Simulation summary

trigonal Ag5O6Pb2 [P-31m] (ε_[0001] = -3.6%, uniaxial) was studied in PET-OMat-S (machine-learned potential), where its volume per atom equals 15.7 Å3/atom. Experimentally, unstrained Ag5O6Pb2 (P-31m) has a volume of 15.13 Å³/atom (diffraction). tetragonal Ag2PbSnTe4 [I-4] (+0.8% isotropic strain within the (001) plane) was studied in PET-OMAD-S (machine-learned potential), where its volume per atom equals 35.9 Å3/atom. tetragonal Cu4K3Mo4N8Na [I-4m2] (at 6 GPa) was studied in PBE, where its volume per atom equals 15.2 Å3/atom. tetragonal Co6MnPt [P4/mmm] was studied in PET-OMat-S (machine-learned potential), where its volume per atom equals 11.7 Å3/atom. CuAl2B6 [R-3m] was studied in MACE-MPA-0 (machine-learned potential), where its volume per atom equals 8.3 Å3/atom. zinc-blende CSi (+3% isotropic strain within the (110) plane) was studied in PET-OMat-S (machine-learned potential), where its volume per atom equals 11.0 Å3/atom. In experiments on unstrained CSi (F-43m), the volume is 10.35 Å³/atom (diffraction). rhombohedral BaBr6Cs4 [R-3c] (ε_[11-20] = +1.2%, uniaxial) was studied in PBEsol, where its volume per atom equals 41.3 Å3/atom. rhombohedral BiPPbSn [R3m] (at 2 GPa) was studied in PBE, where its volume per atom equals 32.2 Å3/atom. trigonal AlGa3P4 [P3m1] was studied in PET-MAD-S 1.6 (machine-learned potential), where its volume per atom equals 20.3 Å3/atom. monoclinic CuTa [C2/m] (+1% isotropic strain within the (010) plane) was studied in MACE-MPA-0 (machine-learned potential), where its volume per atom equals 15.5 Å3/atom. Within PBE, tetragonal MoO8Pb2W [I-4] (-1.5% isotropic strain within the (100) plane) is found to have a volume per atom of 15.4 Å3/atom. cubic AlLa2O6Ru [Fm-3m] was studied in SevenNet-0 (machine-learned potential), where its volume per atom equals 11.9 Å3/atom. Within r2SCAN+rVV10, VTa2NbC4 [Pmm2] is found to have a volume per atom of 10.7 Å3/atom. Within PET-MAD-S 1.6 (machine-learned potential), monoclinic GeSi [Cm] is found to have a volume per atom of 21.4 Å3/atom. In3GaAs3Sb [Pmm2] was studied in PBEsol, where its volume per atom equals 28.2 Å3/atom. ω-Nb [P6/mmm] was studied in rev-vdW-DF2, where its volume per atom equals 18.4 Å3/atom. In the lab, Nb (Im-3m) shows a volume of 18.07 Å³/atom (diffraction). cubic MoSTe [F-43m] was studied in revPBE, where its volume per atom equals 23.5 Å3/atom. MgTe [Fm-3m] was studied in CHGNet 0.3.0+D3(BJ) (machine-learned potential), where its volume per atom equals 25.3 Å3/atom. Measurements on MgTe (P63mc) find a volume of 32.42 Å³/atom (diffraction). trigonal SZn [P3m1] (-1% isotropic strain within the (0001) plane) was studied in Stillinger-Weber (force field), where its volume per atom equals 19.6 Å3/atom. In experiments on unstrained SZn (10-layer polytype, P63mc), the volume is 19.76 Å³/atom (diffraction). rutile IrO2 (ε_[001] = -4.5%, uniaxial) was studied in PBEsol, where its volume per atom equals 10.4 Å3/atom. In the lab, unstrained IrO2 (P42/mnm) shows a volume of 10.68 Å³/atom (diffraction). Within PBE, orthorhombic CdMgO4Zn2 [Amm2] (ε_[100] = -1%, uniaxial) is found to have a volume per atom of 14.0 Å3/atom. Within PBEsol, tetragonal HfO6Sr2Zr [P4/mmm] (at 6 GPa) is found to have a volume per atom of 13.5 Å3/atom. Within PET-MAD-S 1.6+D3(BJ) (machine-learned potential), monoclinic Cl4Zr [P2/c] (-1.2% isotropic strain within the (010) plane) is found to have a volume per atom of 27.0 Å3/atom. As measured, unstrained Cl4Zr (P2/c) has a volume of 27.82 Å³/atom (diffraction). Within PBE+U, orthorhombic Cr2O4Sn [Ama2] is found to have a volume per atom of 16.8 Å3/atom.